TiTaVSi<sub>6</sub> (P2, No. 3), -1% (001) biaxial strain | MACE-MPA-0 (machine-learned potential) | E<sub>strain</sub>: 4.322 meV per atom | average of the two in-plane principal stresses (tension taken as positive): -5.113 GPa
Zr<sub>3</sub>P<sub>2</sub>S<sub>3</sub> (P-62m, No. 189), [0001] axis strained by -1.5%, remaining dimensions unchanged | PBEsol | theoretical E<sub>g</sub>: 0.00 eV
MgZnSe<sub>2</sub> (R-3m, No. 166) | LDA | ΔH<sub>f</sub>: -0.86 eV per atom
t-ZrO<sub>2</sub> | GW (G0W0 from PBE) | theoretical E<sub>g</sub>: 5.54 eV; vs measured: band gap = 5.8 eV (tetragonal)
PdCo<sub>3</sub>Si<sub>4</sub> (R3, No. 146) | MACE-MPA-0 (machine-learned potential) | ΔH<sub>f</sub>: -0.51 eV per atom
BeGeAs<sub>2</sub> (P3m1, No. 156) | SCAN (remark: doubtful: it includes the strain energy of another functional's geometry) | ΔH<sub>f</sub>: -0.17 eV per atom
RbGaSiO<sub>4</sub> (P6<sub>3</sub>, No. 173) | MACE-MPA-0 (machine-learned potential) | ΔH<sub>f</sub>: -2.50 eV per atom
InBBi<sub>2</sub> (R3m, No. 160) | r2SCAN | ΔH<sub>f</sub>: 0.56 eV per atom
Zr<sub>2</sub>GeSiO<sub>8</sub> (I-4, No. 82) | PBE (remark: doubtful: it includes the strain energy of another functional's geometry) | ΔH<sub>f</sub>: -2.73 eV per atom
MoNbCN (Pm, No. 6) | PBEsol | mean atomic volume: 10.4 Å³ per atom
Cs<sub>2</sub>HgS (Fm-3m, No. 225) | PBEsol | mean atomic volume: 35.5 Å³ per atom
ScPbPBr<sub>2</sub> (P-6m2, No. 187) | rVV10 | theoretical lowest direct bandgap: 0.956 eV
Ni2CuAl3 (Pm), +1.5% biaxial strain in the (100) plane, other dimensions held | MACE-MPA-0 (machine-learned potential) | E<sub>strain</sub>: 4.945 meV per atom | average of the two in-plane principal stresses (tension taken as positive): 3.919 GPa
MnGa<sub>4</sub> (Im-3m, No. 229) | PBE+rVV10L | theoretical E<sub>g</sub>: 0.00 eV; vs measured: band gap = 0 eV (a metal, no gap)
Y<sub>6</sub>AlN<sub>7</sub> (C2/m, No. 12) | r2SCAN+rVV10 | theoretical E<sub>g</sub>: 0.73 eV
LiMgPtSn (F-43m, No. 216) | PET-OMat-S (machine-learned potential) (remark: without LO-TO splitting) | highest Γ-point phonon frequency: 327 cm^-1
L12 Pt<sub>3</sub>Sn, under an applied pressure of 5 GPa | PBE | mean density of states in a window of roughly ±0.2 eV centred on E<sub>F</sub>: 0.293 states/eV per atom | average band velocity magnitude at E<sub>F</sub>: 3.186 10⁵ m/s
BiSb<sub>7</sub> (R3m, No. 160) | PBE | lowest Γ-point phonon frequency excluding acoustic modes (imaginary reported as negative): 37.78 cm^-1
Mn<sub>3</sub>Fe<sub>3</sub>Ge<sub>2</sub> (P-6m2, No. 187), [0001] axis strained uniaxially by -1.5% | PBEsol | mean ε<sub>trans</sub>: 0.476 %
Na2FeGaF7 (Imma, no. 74) | r2SCAN | magnetic moment per atom: 0.00 μB per atom
LiBaGaP<sub>2</sub> (I-4m2, No. 119), [001] axis strained uniaxially by +1% | PBE+D3 | mean atomic volume: 21.2 Å³ per atom
Co<sub>3</sub>Ni (P2/m, No. 10) | EAM (force field) | arithmetic mean of the Voigt and Reuss shear moduli: 90.79 GPa | VRH Young's modulus: 238.8 GPa | Hill-averaged Poisson ratio: 0.315 | isotropic aggregate V<sub>P</sub>: 6.204 km/s | polycrystalline transverse sound velocity: 3.224 km/s | Debye temperature from elastic constants: 480.2 K
InF (Pm-3m) | PBEsol | mean density of states in a window of roughly ±0.2 eV centred on E<sub>F</sub>: 0.047 states/eV per atom
SnO, sheet | PBE | ionization potential: 5.48 eV
GeBi<sub>3</sub>SbS<sub>7</sub> (P3m1, No. 156), -3% biaxial (0001) strain at constant perpendicular cell length | rev-vdW-DF2 | directionally averaged hole effective mass (harmonic mean): 0.237 m_e | E<sub>strain</sub>: 18.87 meV per atom | average of the two in-plane principal stresses (tension taken as positive): -4.190 GPa
ScBN<sub>2</sub> (Pna2<sub>1</sub>, No. 33) | LDA (remark: doubtful) | directionally averaged hole effective mass (harmonic mean): 3.256 m_e
Li<sub>2</sub>AuSn (F-43m, No. 216), under an applied pressure of 5 GPa | PBE (remark: without LO-TO splitting) | highest Γ-point phonon frequency: 363 cm^-1
Cd2SeTe (R3m), +3% biaxial strain in the (0001) plane | HSEsol | theoretical E<sub>g</sub>: 1.02 eV
Ga<sub>6</sub>SbBi<sub>5</sub> (Cm, No. 8), [010] axis strained uniaxially by -4.5% | rev-vdW-DF2 | mean density of states in a window of roughly ±0.4 eV centred on E<sub>F</sub>: 0.112 states/eV per atom
Cd<sub>4</sub>Zn<sub>3</sub>SeTe<sub>6</sub> (R3m, No. 160) | PET-MAD-S 1.6 (machine-learned potential) | single-crystal elastic constant C44: 14.90 GPa
BaSrZr<sub>2</sub>O<sub>6</sub> (Amm2, No. 38), [001] axis strained uniaxially by -1.2% | PBEsol | theoretical E<sub>g</sub>: 3.22 eV
PrTiO2S (P4/mmm) | PBE (remark: not the ground state) | magnetic moment per atom: 0.50 μB per atom